{"formula": "Hg2TeBr3", "sg": "P21/c", "case": "In substituting for Hg (4-fold site), 6.25% In", "experiment": "undoped Hg2TeBr3 (P21/c): band gap 2.03 eV (optical absorption edge)", "xc": "rVV10", "computed widest gap near the Fermi level [eV]": 1.141, "computed gap between filled and empty levels [eV]": 0.101}